{"formula": "(107) Sr2Cu6As5 surface", "sg": "I4/mmm", "xc": "r2SCAN", "surface energy [J/m2]": 0.46}
{"formula": "pyrochlore neodymium stannate", "xc": "r2SCAN", "energy of formation [eV/atom]": -2.79, "measured": "formation enthalpy = -3061 kJ/mol (drop solution calorimetry with the oxides' enthalpies)"}
{"formula": "scheelite calcium tungstate", "xc": "r2SCAN", "calculated least direct gap [eV]": 4.60}
{"formula": "Li2PbF6", "sg": "P-31m", "case": "(0001) surface", "xc": "r2SCAN", "surface energy [J/m2]": 0.54}
{"formula": "PbCu2Se2S", "sg": "Cmc21", "xc": "r2SCAN", "energy of formation [eV/atom]": -0.28}
{"formula": "AgGa2AsSe2", "sg": "I-4m2", "xc": "AFQMC on cohesion (with the RPA's size correction)", "cohesive energy by AFQMC [eV per atom]": 3.31, "share of the cohesive energy that comes from correlation [%]": 46}
{"formula": "C15 YFe2", "sg": "Fd-3m", "xc": "r2SCAN", "density [g/cm³]": 6.68, "energy above competing phases [meV/atom]": 56, "cohesive energy [eV/atom]": 4.44, "states at Fermi level [per eV per atom]": 1.14}
{"formula": "Fe13Zn3", "sg": "Pm-3m", "case": "double counting: fixed, bands: r2scan, kelvin: 600", "xc": "r²SCAN+DMFT at 600 K with a fixed double counting, paramagnetic", "paramagnet's gap by DMFT [eV]": 0.0, "paramagnet's largest lasting local moment along one axis by DMFT [μB]": 2.23, "largest instantaneous local moment along one axis by DMFT [μB]": 2.55}
{"formula": "TiV3O9", "sg": "Cc", "xc": "r²SCAN+U", "density [g/cm³]": 2.85, "energy above competing phases [meV/atom]": 45}
{"formula": "(120) VMnGa5 surface", "sg": "Cmmm", "xc": "r2SCAN", "surface energy [J/m2]": 1.25}
{"formula": "Ti3MoRh", "sg": "Cmcm", "xc": "r2SCAN", "remark": "the crystal is unstable", "energy given off on taking up H2 [eV per molecule]": 1.71}
{"formula": "MnIr4", "sg": "I4/m", "xc": "PBEsol", "shear modulus [GPa]": 207, "Young's modulus [GPa]": 513}
{"formula": "Ge2SeS", "sg": "Pmc21", "xc": "HSE06", "calculated band gap [eV]": 1.55, "measured": "Ge2SeS (alloy, Pnma): band gap = 1.28 eV (optical absorption)"}
{"formula": "AgMgGaSe3", "sg": "C2221", "xc": "r²SCAN+rVV10", "net moment [μB/atom]": 0.00}
{"formula": "Mg2CoCr3S8", "sg": "R-3m", "xc": "r2SCAN", "density [g/cm³]": 3.37, "energy above competing phases [meV/atom]": 37, "cohesive energy [eV/atom]": 4.13}
{"formula": "Sr3Cd2Sb4", "sg": "C2/m", "xc": "r2SCAN", "energy of formation [eV/atom]": -0.89}